- CNTiV (P3m1, No. 156): HSE03 calculated band gap 0.00 eV
- 2H-AgCoO$_{2}$ (P6$_{3}$/mmc, No. 194): GLLB-SC calculated band gap 1.58 eV
- RbS$_{2}$Y (R$\bar{3}$m, No. 166), +0.8% biaxial strain parallel to (0001): HSE06@PBE calculated band gap 3.39 eV; vs observed: RbS2Y (R-3m): optical gap 4.04 eV (at room temperature, from photoluminescence excitation spectra, on an Eu-doped single crystal)
- 3C-SiC (F-43m), +1.8% shear strain between [001] and [110]: GW (G0W0 from PBE) calculated band gap 2.12 eV; vs observed: unstrained SiC (3C, F-43m): band gap 2.2 eV (bulk)
- rock-salt CaO (Fm$\bar{3}$m, No. 225), under an applied pressure of 16 GPa: GW (G0W0 from PBE) calculated band gap 5.85 eV; vs observed: CaO (Fm-3m) at ambient pressure: band gap 6.9 eV (direct, from optical data)
- AsB$_{2}$N (P$\bar{4}$m2, No. 115): r²SCAN calculated band gap 0.16 eV
- Sc2GaN3 (I4/mmm), -4.5% uniaxial strain along [001], other dimensions held: PBEsol calculated band gap 0.23 eV
- chalcopyrite GaLiTe$_{2}$ (I$\bar{4}$2d, No. 122): PBEsol calculated band gap 1.68 eV; vs observed: band gap 2.31 eV (chalcopyrite)
- cubic InP (F$\bar{4}$3m, No. 216), (111) in-plane biaxial strain of +2%, no out-of-plane cell relaxation: HSE06@PBE calculated band gap 0.99 eV; vs observed: unstrained InP (zincblende, F-43m): band gap 1.42 eV
- brucite MgH2O2 (P-3m1), +3% biaxial strain in the (0001) plane, other dimensions held: HSE06@PBE calculated band gap 6.05 eV
- TiMo2 (I4/mmm), on the lattice of WMo2: PBE calculated band gap 0.00 eV
- antifluorite K$_{2}$Te: HSE06@PBE calculated band gap 2.93 eV
- KLiS (P4/nmm, No. 129): GW (G0W0 from PBEsol) calculated band gap 4.80 eV
- C$_{2}$NTaTi$_{2}$ (P$\bar{3}$m1, No. 164): r²SCAN calculated band gap 0.00 eV
- MgS$_{2}$Zn (P$\bar{4}$m2, No. 115): HSE06 calculated band gap 3.87 eV
- rock-salt ClRb: SCAN calculated band gap 5.61 eV; vs observed: band gap 8.2 eV (NaCl type)